Task: estimate the DFT-PBEsol result for LaC6 in Pm-3m.
Answer: volume 10 Å³/atom

Task: estimate the PBE+D3(BJ) result for ReMo2ZrS8 in P3m1.
Answer: volume 18 Å³/atom

Q: What does PET-MAD-S 1.6 (machine-learned potential) give for ZrP2S6 in Fdd2 (-2.4% biaxial strain in the (100) plane)?
A: The volume is 27 Å³/atom.

Q: What does rigid-ion Morse (force field) give for ordered Sn0.5Si0.5O2 in P2?
A: The volume is 16 Å³/atom.

Q: What does DFT-PBEsol give for InY2N3 in Immm?
A: The volume is 14 Å³/atom.

Task: estimate the WC result for Hg3BeO4 in I-42m.
Answer: volume 14 Å³/atom

Q: What does optB86b-vdW give for CuCdO2 in R3m (+1% uniaxial strain along [0001])?
A: The volume is 14 Å³/atom.

Q: What does DFT-PBEsol give for stannite SnCdCu2Se4 in I-42m?
A: The volume is 24 Å³/atom.
In the lab, it shows a volume of 24.26 Å³/atom (diffraction).

Task: estimate the r²SCAN+rVV10 result for TaLaO4 in P2/c (+1% uniaxial strain along [001]).
Answer: volume 14 Å³/atom
As measured, unstrained TaLaO4 (Cmc21) has a volume of 13.63 Å³/atom (diffraction).

Task: estimate the PBE+D3(BJ) result for ordered NaCl0.5Br0.5 in R-3m (+1% biaxial strain in the (10-10) plane).
Answer: volume 24 Å³/atom

Task: estimate the PET-OMat-S (machine-learned potential) result for Al4Ga4Sb5As3 in P3m1.
Answer: volume 28 Å³/atom

Task: estimate the DFT-PBE result for PtGe3S2Se2 in Imm2.
Answer: volume 20 Å³/atom

Q: What does DFT (LDA) give for MnSb2F12 in P-1?
A: The volume is 13 Å³/atom.
When MnSb2F12 (P-1) is measured, the volume is 14.37 Å³/atom (diffraction).

Q: What does DFT (r2SCAN) give for ordered Mg0.75Zn0.25 in Pm-3m?
A: The volume is 20 Å³/atom.

Q: What does PET-OMat-S (machine-learned potential) give for Ni3Fe2Mn in Pmma (-1.5% uniaxial strain along [001])?
A: The volume is 11 Å³/atom.

Q: What does PET-OMat-S (machine-learned potential) give for ordered Ge0.1875Si0.8125 in Pm (+0.75% biaxial strain in the (001) plane)?
A: The volume is 21 Å³/atom.

Q: What does rev-vdW-DF2 give for WZrSnSe6 in P3m1 (at 4 GPa)?
A: The volume is 22 Å³/atom.

Q: What does PET-OMAD-S (machine-learned potential) give for Ba2N in R-3m (at 1 GPa)?
A: The volume is 31 Å³/atom.
Experiment gives Ba2N (R-3m) at ambient pressure a volume of 35.03 Å³/atom (293 K, diffraction).

Q: What does Stillinger-Weber (force field) give for wurtzite HgS in P63mc (-3.6% uniaxial strain along [11-20])?
A: The volume is 25 Å³/atom.
Experimentally, unstrained HgS (F-43m) has a volume of 25.05 Å³/atom (diffraction).

Task: estimate the DFT-PBE result for LiAuTa2 in Pmmm.
Answer: volume 17 Å³/atom

Q: What does DFT-PBE give for Co3Mn3Ge2 in Amm2?
A: The volume is 12 Å³/atom.

Task: estimate the PW91 result for TaIr6GeSi in P-6.
Answer: volume 15 Å³/atom

Task: estimate the DFT (r2SCAN) result for Ga2La in P6/mmm (-0.5% biaxial strain in the (0001) plane).
Answer: volume 24 Å³/atom
As measured, unstrained Ga2La (P6/mmm) has a volume of 23.71 Å³/atom (diffraction).

Task: estimate the SevenNet-l3i5 (machine-learned potential) result for ordered SnCd0.5Zn0.5O2 in P4/mmm.
Answer: volume 14 Å³/atom

Q: What does DFT (r2SCAN) give for Au2AgSb in R-3m (at 4.5 GPa)?
A: The volume is 19 Å³/atom.

Q: What does PET-OMat-S (machine-learned potential) give for ordered Ge0.75Si0.25 in P-4m2 (+0.75% uniaxial strain along [100])?
A: The volume is 23 Å³/atom.

Q: What does DFT-PBEsol give for Ga2AlAs2Sb in P3m1?
A: The volume is 25 Å³/atom.

Q: What does DFT-PBE give for Zr3Ge3N8 in Imm2 (+2% uniaxial strain along [001])?
A: The volume is 13 Å³/atom.

Task: estimate the SevenNet-l3i5 (machine-learned potential) result for K2WCl6 in Fm-3m.
Answer: volume 28 Å³/atom

Task: estimate the PBE+D3(BJ) result for AlB7N8 in Fmm2 (at 2 GPa).
Answer: volume 9 Å³/atom

Task: estimate the rVV10 result for Bi5SbSe2Te7 in P3m1 (+0.5% biaxial strain in the (0001) plane).
Answer: volume 34 Å³/atom

Task: estimate the PBE+D3(BJ) result for In2PAs in P-4m2.
Answer: volume 27 Å³/atom